formula & space group & system & theory & computed band gap [eV] & experiment \\
\hline
monoclinic AgSbS₂ (silver antimony sulfide) & C2/c & - & DFT-PBEsol & 0.00 & AgSbS2 (phase not stated): band gap = 1.72 eV \\
Ga2PAs & P-4m2 & (100) surface, 17.7 Å film & DFT (LDA) & 0.80 & bulk Ga2PAs (alloy, F-43m): band gap = 2.0 eV (300 K) \\
orthorhombic LaOS & Cmce & - & DFT-PBE & 1.46 & optical gap = 2.56 eV (the onset of absorption within the sulphur pairs, at an unstated temperature, by diffuse reflectance, on a powder) \\
monoclinic HfN₃WZr & C2 & - & vdW-DF-cx & 0.00 & - \\